{"compound": "BaAg2Ga", "space_group": "R-3m", "method": "GGA-PBE", "density of states N(E) averaged over approximately E_F ± 0.2 eV [states/eV per atom]": 0.554}
{"compound": "tetragonal LaGe2TaO8", "space_group": "No. 119", "method": "MACE-MPA-0 (machine-learned potential)", "bulk modulus [GPa]": 170}
{"compound": "monoclinic Y2GeSiO7", "space_group": "No. 8", "system": "ε = +1.5% along [001], all other strain components zero", "method": "GGA-PBE", "remark": "doubtful", "hole effective mass m_h* harmonically averaged over directions [mₑ]": 3.485}
{"compound": "rhombohedral InSbSe3", "space_group": "No. 160", "system": "(0001) plane strained biaxially by +1.5%, remaining dimensions unchanged", "method": "r2SCAN+D3(BJ)", "hole effective mass m_h* harmonically averaged over directions [mₑ]": 0.579, "strain energy [meV atom⁻¹]": 4.383, "average in-plane stress (tensile positive) [GPa]": 1.728}
{"compound": "trigonal ordered Cd0.875Mg0.125Se", "space_group": "No. 156", "method": "r²SCAN", "hole effective mass m_h* harmonically averaged over directions [mₑ]": 0.339}
{"compound": "rhombohedral WTaCSi", "space_group": "No. 160", "method": "r²SCAN", "heat of formation [eV atom⁻¹]": -0.10}
{"compound": "trigonal Pb2FeSe2Te", "space_group": "No. 156", "method": "HSE", "net spin moment [Bohr magnetons per atom]": 0.66}
{"compound": "Na2H2OTe", "space_group": "Pm", "method": "GGA-PBEsol", "theoretical minimum direct band gap [eV]": 1.452}
{"compound": "orthorhombic Ta2W3", "space_group": "No. 69", "system": "(010)-plane biaxial strain: +2.4%", "method": "EAM (force field)", "cell volume per atom [A^3/atom]": 17.0}
{"compound": "orthorhombic Sn2AsBr", "space_group": "No. 38", "system": "at 0.5 GPa", "method": "rVV10", "length of lattice vector a [Å]": 4.307, "b [Å]": 4.376, "length of lattice vector c [Å]": 12.19, "density [g/cm3]": 5.668, "average nearest-neighbor distance ⟨d_NN⟩ [Å]": 2.870, "minimum distance from Sn to its nearest neighbors [Å]": 2.655}
{"compound": "monoclinic Zr2TiTaSi8", "space_group": "No. 3", "method": "MACE-MPA-0 (machine-learned potential)", "lowest q = 0 optical phonon frequency ν_opt (minus sign if imaginary) [cm^-1]": 101.7}
{"compound": "trigonal Ba3ZrPb2O9", "space_group": "No. 164", "method": "SevenNet-0+D3(BJ) (machine-learned potential)", "bulk modulus [GPa]": 116}
{"compound": "monoclinic platinum diarsenide", "space_group": "No. 15", "lab value": "PtAs2 (Pa-3): volume = 17.70 Å³/atom (diffraction)", "method": "GGA-PBE", "cell volume per atom [A^3/atom]": 20.8}
{"compound": "Ga2Se2Te", "system": "sheet, on the lattice of Sb2Se2Te", "method": "GGA-PBEsol", "remark": "doubtful", "workfunction [eV]": 5.46}
{"compound": "Zr4CdAlC2", "space_group": "P-6m2", "system": "-1.5% biaxial strain in the (0001) plane", "method": "GGA-PBE", "density of states N(E) averaged over approximately E_F ± 0.2 eV [states/eV per atom]": 0.582, "strain energy [meV atom⁻¹]": 7.830, "average in-plane stress (tensile positive) [GPa]": -4.417}
{"compound": "monoclinic Ta2Nb4AsP5", "space_group": "No. 8", "system": "-2% strain applied along the [010] axis", "method": "r²SCAN", "cell volume per atom [A^3/atom]": 16.0}
{"compound": "cubic Fe7Ru", "space_group": "No. 229", "method": "r²SCAN", "net spin moment [Bohr magnetons per atom]": 2.51}
{"compound": "TiTaNbC3", "space_group": "I4mm", "method": "r²SCAN", "density of states N(E) averaged over approximately E_F ± 0.2 eV [states/eV per atom]": 0.324}
{"compound": "orthorhombic ordered Ga0.5Al0.5N", "space_group": "No. 31", "system": "at 6 GPa", "method": "TPSS", "theoretical minimum direct band gap [eV]": 2.991}
{"compound": "GeSi5N8", "space_group": "I-4", "system": "+4.5% biaxial strain in the (100) plane", "method": "r2SCAN+D3(BJ)-ATM", "CBM effective mass [mₑ]": 0.56}
{"compound": "SnO2", "space_group": "C2221", "lab value": "SnO2 (P42/mnm): density = 7 g/cm³ (288 to 298 K)", "method": "r²SCAN", "length of lattice vector a [Å]": 5.715, "b [Å]": 9.830, "length of lattice vector c [Å]": 9.729, "density [g/cm3]": 3.663, "average nearest-neighbor distance ⟨d_NN⟩ [Å]": 1.928, "minimum distance from Sn to any other atom [Å]": 1.915}
{"compound": "cubic Cs2YAgF6", "space_group": "No. 225", "system": "(110)-plane biaxial strain: +1.5%", "method": "GGA-PBE", "cell volume per atom [A^3/atom]": 21.0}
{"compound": "monoclinic ordered Ga0.125Al0.875P", "space_group": "No. 6", "system": "+2% strain applied along the [010] axis", "method": "PET-MAD-S 1.6 (machine-learned potential)", "cell volume per atom [A^3/atom]": 20.8}
{"compound": "tetragonal beryllium selenide", "space_group": "No. 136", "method": "MACE-MPA-0 (machine-learned potential)", "total energy per atom referenced to the wurtzite (B4) structure [meV atom⁻¹]": 39.46}
{"compound": "trigonal GeSi5C5Sn", "space_group": "No. 156", "system": "(0001)-plane biaxial strain: -0.5%", "method": "GGA-PBE", "length of lattice vector a [Å]": 3.235, "length of lattice vector c [Å]": 16.80, "density [g/cm3]": 4.273, "average nearest-neighbor distance ⟨d_NN⟩ [Å]": 1.951, "minimum distance from Ge to its nearest neighbors [Å]": 2.312, "longest Ge bond length in the first coordination shell [Å]": 2.419}
{"compound": "Ti4CrFe2Cu", "space_group": "R3m", "method": "GGA-PBEsol", "density of states N(E) averaged over approximately E_F ± 0.2 eV [states/eV per atom]": 0.836}
{"compound": "WO3", "space_group": "Pm-3m", "lab value": "WO3 (P21/c): volume = 13.24 Å³/atom (diffraction)", "method": "LDA", "cell volume per atom [A^3/atom]": 13.6}
{"compound": "Zn2AsI", "space_group": "R3m", "system": "-1% biaxial strain in the (0001) plane", "method": "GGA-PBEsol", "length of lattice vector a [Å]": 4.115, "length of lattice vector c [Å]": 21.59, "density [g/cm3]": 5.234, "average nearest-neighbor distance ⟨d_NN⟩ [Å]": 2.459, "minimum distance from As to its nearest neighbors [Å]": 2.345, "longest As bond length in the first coordination shell [Å]": 2.377}
{"compound": "monoclinic ordered Ge0.1875Si0.8125", "space_group": "No. 6", "method": "PBE0@PBE", "theoretical band gap [eV]": 1.76}
{"compound": "trigonal InGa3Se2S2", "space_group": "No. 156", "method": "LDA", "cell volume per atom [A^3/atom]": 23.1}
{"compound": "cubic MnFeNi4O8", "space_group": "No. 216", "method": "r²SCAN", "highest spin magnetic moment among all atomic sites [μ_B]": 3.960}
{"compound": "trigonal PtCu2", "space_group": "No. 164", "method": "GGA-PBEsol", "heat of formation [eV atom⁻¹]": -0.08}